crystal, space group, system, experiment, functional, remark, result
Lu2AlGaB8, Amm2, "(010) slab, 13.8 Å thick film", -, DFT (PBEsol), -, work function 4.26 eV
HfZrO4, P21, "(100) surface, 10.2 Å film", -, DFT (PBE), -, average nearest-neighbour interatomic distance 2.045 Å; z_max − z_min of the slab's atomic positions 9.383 Å; minimum nearest-neighbour distance 1.947 Å
theta-aluminium oxide, C2/m, "(100) slab, 5.8 Å thick film", -, DFT-LDA, -, ionization potential 7.41 eV
NiAgIn4, I422, "(100) slab, 10.2 Å thick film", -, DFT (PBEsol), doubtful: it includes the strain energy of another functional's geometry, surface energy per unit area 0.68 J/m2
Ta3Nb3P2N4, P1, -, -, LAK, doubtful: it includes the strain energy of another functional's geometry, formation energy per atom -0.86 eV per atom
boron subphosphide (B6P), R-3m, "neutral P monovacancy, 28-atom simulation cell", "undoped B6P (boron carbide type, R-3m): band gap = 3.3 eV (300 K, indirect, E perpendicular to c, optical absorption)", HSE06@PBE, doubtful, computed widest gap in the density of states around EF 0.627 eV
InGaN2, P3m1, -, -, PET-OMAD-S+D3(BJ) (machine-learned potential), -, atomic volume 13.2 Å³ per atom
Al2NP, R-3m, "S substitutional on P, sublattice concentration 1/7", -, DFT (PBE), -, density of states within about 0.4 eV of the Fermi energy 0.197 states/eV per atom
SnGe3, P3m1, "P substitutional on Sn (next to 1 Ge and 3 Sn), 11.1% P-doped", -, DFT (PBEsol), -, density of states within about 0.4 eV of the Fermi energy 0.172 states/eV per atom
Au3AgIn, P3m1, -, -, DFT-LDA, -, cell parameter a 4.476 Å; unit cell dimension c 5.557 Å
InSbSeTe2, Pm, -, -, PET-MAD-S 1.6+D3(BJ) (machine-learned potential), -, Voigt–Reuss–Hill shear modulus 15.74 GPa; E_VRH 40.59 GPa; highest zone-center phonon frequency of the computed cell 194.4 cm⁻¹; Poisson's ratio from the Hill-averaged bulk and shear moduli 0.289; isotropic aggregate VP 2.885 km/s; polycrystalline shear wave velocity 1.571 km/s
Al2SbP, P-4m2, "neutral P vacancy, 32-atom cell", -, revTPSS, -, computed occupied-unoccupied gap 0.000 eV
BeZn2S2Te, Imm2, "(010) surface, 7.8 Å film", -, DFT (PBEsol), -, computed band gap Eg 1.66 eV
CsGaS2-mC16, -, "(001) slab, 5.5 Å thick film", -, r2SCAN meta-GGA, -, ionization potential 5.04 eV
Sn2S2SeTe, P3m1, "neutral Se antisite on the S site (site 1 of 4), 36-atom simulation cell", -, optB88-vdW, -, density of states within about 0.4 eV of the Fermi energy 0.287 states/eV per atom
titanium orthosilicate (TiSiO4), Cmmm, -, -, DFT (PBE), -, cell parameter a 6.307 Å; lattice parameter b 6.371 Å; unit cell dimension c 2.812 Å
niobia (Nb2O5), Pmmn, -, Nb2O5 (C2/c): volume = 11.91 Å³/atom (diffraction), PET-OMat-S (machine-learned potential), -, atomic volume 14.7 Å³ per atom
In5P3As2, R3m, "(11-20) surface, 8.6 Å film", "In5P3As2 (alloy, F-43m): band gap = 0.93 eV (film, 4 K, photoluminescence)", r2SCAN meta-GGA, -, computed band gap Eg 1.34 eV
Cd2SSe, P3m1, "neutral Se monovacancy (site 3 of 3), 36-atom simulation cell", -, HSE06@PBE, -, computed widest gap in the density of states around EF 1.686 eV; computed occupied-unoccupied gap 1.686 eV
WMoS2Se2, Cm, "atomically thin sheet, N = 2 layers", -, SCAN, doubtful, electron affinity χ 3.68 eV
LiO4I, I4_1/a, -, -, PBE+D3(BJ), -, cell parameter a 4.875 Å; unit cell dimension c 12.47 Å; D_calc 4.435 g/cc; average nearest-neighbour interatomic distance 1.855 Å; average interlayer distance d 3.117 Å
arsenic(III) selenide (As2Se3), R-3m, "atomically thin sheet, N = 3 layers", -, r2SCAN+rVV10, -, electron affinity χ 4.66 eV
rutile titanium(IV) oxide, P4_2/mnm, "(100) slab, 13.9 Å thick film", TiO2 (P42/mnm): ionisation energy = 8.2 eV ((110) face), DFT (PBE), -, ionization potential 7.58 eV
KFe2As2, I4/mmm, -, -, AM05, -, density of states within about 0.2 eV of the Fermi energy 0.861 states/eV per atom; DOS spin polarization near EF -64.98 %; largest local spin magnetic moment μ_spin 0.782 Bohr magnetons